Janus SnSSe [P3m1], sheet, 3 layers / PBE+D3(BJ) / theoretical electronic band gap: 0.63 eV; vs expt.: SnSSe (alloy, P-3m1): band gap 1.59 eV (nanostructure, diffuse reflectance)
SrCa2F6 [P-3m1], (10-10) surface, 10.2 Å film / PW91 (remark: doubtful: it includes the strain energy of another functional's geometry) / surface energy σ: 0.83 J m⁻²
Pb2CuTeO6 [I4/m, no. 87], phosphorus at the oxygen position (1-fold site), 1 in 30 / r2SCAN+rVV10 (remark: doubtful: it includes the strain energy of another functional's geometry) / substitution energy: 4.89 eV
Zr6FeTeS [P-6] / LDA / formation energy per atom: -0.78 eV/atom
TiS2 [P-3m1], sheet, 1 layer / MACE-MPA-0 (machine-learned potential) (remark: doubtful: it includes the strain energy of another functional's geometry) / formation energy per atom: -1.28 eV/atom
hcp Pd [P63/mmc], (0001) surface, 11.4 Å film / PBE / work function: 5.29 eV; vs expt.: Pd (Fm-3m): work function 5.22 eV (polycrystal, photoelectric effect)
TiSnS4 [C2/m] / PBE+D3(BJ) / formation energy per atom: -0.91 eV/atom
B2NP(11-20) surface [R3m, no. 160], 7.2 Å film / PET-MAD-S 1.6 (machine-learned potential) / surface energy σ: 0.61 J m⁻²
1T-SnSe2 [P-3m1], sheet, 5 layers / r2SCAN+D3(BJ) / CBM depth below vacuum: 5.35 eV; vs expt.: SnSe2 (P-3m1): electron affinity 5.18 eV (n-type)
Mn2Fe3 [C2/m], (100) surface, 3.5 Å film / revPBE (remark: doubtful) / D(E) averaged from about 0.2 eV below to about 0.2 eV above E_F: 1.804 states/eV per atom
TaHfC2 [P-6m2, no. 187], neutral carbon monovacancy (next to 3 Hf and 2 Ta), 32-atom cell, from the pure elements / PET-MAD-S 1.6 (machine-learned potential) / formation enthalpy: 2.26 eV
Fe2CoNi2 [I4/mmm, no. 139], silver at the nickel position, 1 in 10 / PBEsol / substitution energy: 1.07 eV
ilmenite-type LiAsO3 [R-3] / MACE-MPA-0 (machine-learned potential) / mean atomic volume: 10.1 Å3/atom; vs expt.: volume 9.48 Å³/atom (diffraction)
K2ReI6 [Fm-3m] / AM05 (remark: doubtful: it includes the strain energy of another functional's geometry) / formation energy per atom: -0.66 eV/atom
Ta3SnS6 [P6_3/mcm, no. 193], neutral tantalum monovacancy (site 2 of 2), 40-atom cell / vdW-DF2 / D(E) averaged from about 0.4 eV below to about 0.4 eV above E_F: 0.351 states/eV per atom
Sc2In2AlGa3O12 [R3, no. 146] / SevenNet-0 (machine-learned potential) / Debye temperature Θ_D from the average sound velocity: 515.5 K
GaSn7Ge8 [P-4m2, no. 115], far pair / PBEsol (remark: doubtful) / D(E) averaged from about 0.4 eV below to about 0.4 eV above E_F: 0.191 states/eV per atom / pair interaction energy E_int (negative values indicate attraction): 0.297 eV
GaSnTe2 [P4/mmm], (110) surface, 15.2 Å film / r2SCAN / average distance from each atom to its closest neighbor: 2.991 Å / geometric slab thickness excluding atomic radii: 12.69 Å / shortest interatomic distance: 2.835 Å
CrCo, (110) thin film, about 9 Å thick ({100} on the underlying cubic axes), with Nb for the outermost Cr / PBEsol / work function: 4.27 eV
ZnSiCS(11-20) surface [R3m, no. 160], 9.9 Å film / PBEsol / CBM depth below vacuum: 4.01 eV
ferroelectric LiTaO3 [R3c] / PBE / theoretical min. direct gap: 3.767 eV; vs expt.: smallest direct gap 4.9 eV (298 K)
hexagonal GST225 [P-3m1, no. 164], lead at the antimony position, 12.5% Pb / LDA / theoretical energy of the lowest unoccupied state relative to the highest occupied state: 0.000 eV
Ga3As2Sb [P3m1, no. 156], germanium at the antimony position (site 2 of 2), 1 in 6 / PET-MAD-S 1.6 (machine-learned potential) / substitution energy: 0.44 eV
MgZnGe2O6 [R3, no. 146] / rigid-ion Morse (force field) / G_Hill: 89.64 GPa / Young's modulus (Voigt–Reuss–Hill average): 232.3 GPa / c11: 383.4 GPa / c12: 147.8 GPa / c13: 88.76 GPa / c33: 309.0 GPa
WMoSe3S, nanosheet / optB86b-vdW (remark: doubtful) / CBM depth below vacuum: 3.83 eV
Pd2SeTe [P-6m2], (11-20) surface, 6.1 Å film / LDA / work function: 5.06 eV
monoclinic hafnium(IV) oxide(010) surface [P2_1/c, no. 14], 5.2 Å film / PBEsol / average distance from each atom to its closest neighbor: 1.969 Å / geometric slab thickness excluding atomic radii: 4.128 Å / shortest interatomic distance: 1.920 Å
MoNiSi [F-43m, no. 216], neutral molybdenum on the silicon site, 24-atom cell / PBEsol / mean outward relaxation of the nearest neighbours around the defect: 0.178 Å / largest atomic shift in the host crystal: 0.178 Å
Mg2GeSiN4 [Pc, no. 7] / LDA / hole effective mass (harmonic mean over directions): 1.581 mₑ
PtPdSi [P-62m] / r2SCAN / D(E) averaged from about 0.2 eV below to about 0.2 eV above E_F: 0.179 states/eV per atom
PbS [P63mc], (11-20) surface, 8.2 Å film / LAK / ionisation energy: 4.78 eV; vs expt.: PbS (Fm-3m): ionisation energy 5 eV (photoemission threshold)
MnAu2 [I4/mmm], (001) surface, 12.9 Å film / PBEsol / surface energy σ: 1.63 J m⁻²